Calculated properties

cubic double perovskite WZnSr2O6, under an applied pressure of 2 GPa
functional: r²SCAN+rVV10
calculated band-gap energy: 3.18 eV

GeSi7 (space group R3m, #160), (0001) biaxial strain, ε = -0.8%
functional: PBEsol
calculated band-gap energy: 0.36 eV

ZnBa2N2 (space group I4/mmm, #139), (100) biaxial strain, ε = -2%
functional: PBEsol+D3
calculated band-gap energy: 0.21 eV

TiSi3O8 (space group P2/m, #10)
functional: r²SCAN0
calculated band-gap energy: 3.87 eV

cubic double perovskite TaPb2ScO6
functional: revPBE
calculated band-gap energy: 2.66 eV

WSSe (space group P-3m1), +1.5% uniaxial strain along [11-20]
functional: GW (G0W0 from PBE)
calculated band-gap energy: 1.12 eV
experiment: WSSe (P3m1): optical gap = 1.9 eV (film, 1 layer, 0 K, photoluminescence)

WS2, two-dimensional (2D) nanosheet, biaxial strain ε_∥ = +1.5%
functional: HSE06
remark: doubtful: the step to a band edge, which was taken from another method's bands, may not hold here
calculated band-gap energy: 1.99 eV

CdHgZn2S4 (space group P3m1), +1.2% biaxial strain in the (0001) plane
functional: PBEsol
calculated band-gap energy: 0.69 eV

low cristobalite (SiO2)
functional: r2SCAN
calculated band-gap energy: 6.21 eV
experiment: SiO2 (amorphous, fused silica): band gap = 9.0 eV (298 K)

Si3N4 (space group P63/m), at 20 GPa
functional: r2SCAN
calculated band-gap energy: 5.21 eV
experiment: Si3N4 (γ, spinel, Fd-3m) at ambient pressure: band gap = 5.05 eV (direct)

ZnHgBa2O4 (space group P4/mmm, #123), (001) biaxial strain, ε = -1%
functional: PBE+D3
calculated band-gap energy: 0.00 eV

Nb5Si3 (space group P63/mcm), at 8 GPa
functional: PW91
calculated band-gap energy: 0.00 eV
experiment: Nb5Si3 (I4/mcm) at ambient pressure: band gap = 0 eV (metallic, no gap)